DFT results

According to isotropic Eliashberg theory in PBEsol, B19 MoPt has an isotropic Eliashberg T_c of 1.6 K.
According to isotropic Eliashberg theory in PBEsol, rock-salt SnP (space group Fm-3m) has an isotropic Eliashberg T_c of 0.9 K. When it is measured, the superconducting temperature is 2.8 K.
At the isotropic Eliashberg theory in PBEsol level, LuTl (space group Pm-3m, cubic) shows an isotropic Eliashberg T_c of 0.3 K.
According to isotropic Eliashberg theory in PBEsol, TaNb2C3 (space group P63/mmc, hexagonal) has an isotropic Eliashberg T_c of 9.6 K.
At the isotropic Eliashberg theory in PBEsol level, Sr2AgCd (space group Fm-3m, cubic) shows an isotropic Eliashberg T_c of 0.2 K.
According to isotropic Eliashberg theory in PBEsol, YAg (space group Pm-3m, cubic) has an isotropic Eliashberg T_c of 0.0 K. When it is measured, the superconducting temperature is 0.33 K (B2 (CsCl type)).
At the isotropic Eliashberg theory in PBEsol level, LuCoGa5 (space group P4/mmm, tetragonal) shows an isotropic Eliashberg T_c of 0.0 K.
According to isotropic Eliashberg theory in PBEsol, ZrTi2O (space group Cmmm, orthorhombic) has an isotropic Eliashberg T_c of 0.1 K.
At the isotropic Eliashberg theory in r²SCAN level, Na2Au3Sn (space group R-3m, rhombohedral) shows an isotropic Eliashberg T_c of 0.3 K.
According to isotropic Eliashberg theory in PBEsol, La3Th (space group Pm-3m, cubic) has an isotropic Eliashberg T_c of 13.7 K.
According to isotropic Eliashberg theory in PBEsol, NaCl-type LuS has an isotropic Eliashberg T_c of 3.1 K.
At the isotropic Eliashberg theory in r²SCAN level, ScZrTc4 (space group P63mc, hexagonal) shows an isotropic Eliashberg T_c of 14.1 K.
At the isotropic Eliashberg theory in PBEsol level, BaIrAs (space group P213, cubic) shows an isotropic Eliashberg T_c of 0.0 K.
According to isotropic Eliashberg theory in PBEsol, NbW2B4 (space group Immm, orthorhombic) has an isotropic Eliashberg T_c of 3.1 K.
According to isotropic Eliashberg theory in PBEsol, Ba2Al2GeSi (space group Pmm2, orthorhombic) has an isotropic Eliashberg T_c of 6.8 K.
According to isotropic Eliashberg theory in PBEsol, MgIn2Te3 (space group Immm) has an isotropic Eliashberg T_c of 0.3 K.
According to isotropic Eliashberg theory in PBEsol, A15 Nb3Si (space group Pm-3n, cubic) has an isotropic Eliashberg T_c of 22.5 K. Measurements on it find a superconducting temperature of 18 K (on a sample that was 50–70% A15 phase).
At the isotropic Eliashberg theory in PBEsol level, Ti4Mo3Zn (space group P4mm, tetragonal) shows an isotropic Eliashberg T_c of 7.3 K.
At the isotropic Eliashberg theory in PBEsol level, Ca (space group P63/mmc) shows an isotropic Eliashberg T_c of 0.0 K.
According to isotropic Eliashberg theory in PBEsol, IrBe2 (space group I4/mmm, tetragonal) has an isotropic Eliashberg T_c of 0.2 K.
At the isotropic Eliashberg theory in PBEsol level, CrB-type CaSi shows an isotropic Eliashberg T_c of 0.0 K.
According to isotropic Eliashberg theory in PBEsol, phi-AgIn2 (space group I4/mcm) has an isotropic Eliashberg T_c of 1.4 K. As measured, it has a superconducting temperature of 2.4 K.
According to isotropic Eliashberg theory in PBEsol, SrAu4Cd2 (space group I4/mmm, tetragonal) has an isotropic Eliashberg T_c of 0.0 K.
At the isotropic Eliashberg theory in PBEsol level, LaPt (space group Cmcm) shows an isotropic Eliashberg T_c of 0.1 K.
According to isotropic Eliashberg theory in PBEsol, Ni3In2Se2 shandite has an isotropic Eliashberg T_c of 0.0 K.